When RuIrCu2Al5 (space group Pmm2) is calculated with DFT (PBE), the net moment is 0.08 μB/atom.

When Tl2ZnHfS4 (space group C2/m) is calculated with DFT (PBE), the mean distance from the Hf site to its 6 nearest neighbours is 2.571 Å.

We ran PET-OMat-S (machine-learned potential) on rhombohedral Ge3Si3N8 (space group R3) and found that its lowest optical phonon at the zone centre (negative if imaginary) is 168.9 cm⁻¹.

When Li2MgPb (space group Fm-3m) is calculated with MACE-MPA-0 (machine-learned potential), the bulk modulus is 22 GPa.

We ran DFT (PBE) on HgSiNP (space group P3m1) (remark: without LO-TO splitting) and found that its top optical phonon is 914 cm-1.

When K2SiF6 (Fm-3m) is measured, the optical gap is 9.6 eV (powder, 7.3 K, exciton peak in synchrotron VUV luminescence excitation spectrum). We ran DFT (PBE) on hieratite (potassium fluorosilicate) and found that its theoretical band gap is 7.20 eV.

As measured, unstrained CrSe2 (octahedral coordination, P-3m1) has a = 3.399, c = 5.915 Å. When 1T-chromium diselenide (+1.5% isotropic strain within the (0001) plane) is calculated with rev-vdW-DF2, the lattice constant a is 3.539 Å, the lattice constant c is 5.569 Å, the density is 5.773 g/cm³, the mean distance to the nearest neighbour is 2.489 Å, the shortest distance from Se to its first shell of neighbours is 2.489 Å and the longest distance from Se to its first shell of neighbours is 2.489 Å.

We ran DFT (PBE) on tetragonal YTaCu2Si4 (space group P4mm) (+2.4% isotropic strain within the (110) plane) and found that its volume is 16.6 Å³/atom.

When hexagonal HgGa3 (space group P63/mmc) is calculated with PW91, the theoretical band gap is 0.00 eV.

When chalcopyrite cadmium germanium phosphide ([100] axis strained uniaxially by +1.5%) is calculated with DFT (PBEsol), the energy relative to the unstrained cell is 1.060 meV/atom and the uniaxial stress, positive in tension is 1.069 GPa.

When monoclinic Si2CGe (space group Pm) ([001] axis strained uniaxially by +2.4%) is calculated with DFT (PBEsol), the longest distance from Si to its first shell of neighbours is 2.401 Å.

In the lab, unstrained LiBO2 (P21/c) shows an optical gap of 7.56 eV (vacuum-UV transmission cutoff). We ran HSE06@PBE on LiBO2 (space group I-42d) (-1.5% uniaxial strain along [001]) and found that its theoretical band gap is 9.27 eV.

When WMo3S4Se4 (space group P3m1) (-2.4% biaxial strain in the (0001) plane) is calculated with PET-OMat-S+D3(BJ) (machine-learned potential), the volume is 18.0 Å³/atom.

We ran DFT (PBE) on hexagonal Cr2PAs (space group P-6m2) (3 GPa) and found that its density of states within about 0.2 eV of the Fermi level is 0.676 states/eV per atom, its spin polarisation near the Fermi level is 21.82 % and its largest spin moment on one atom is 2.129 μB.

Experiment gives LaAlO3 (Pm-3m) a volume of 11.08 Å³/atom (diffraction). When cubic LAO is calculated with DFT (PBE), the volume is 11.1 Å³/atom.

We ran SevenNet-l3i5 (machine-learned potential) on orthorhombic HfZrTiN3 (space group Imm2) ([100] axis strained uniaxially by -0.75%) and found that its energy relative to the unstrained cell is 0.617 meV/atom and its uniaxial stress, positive in tension is -2.332 GPa.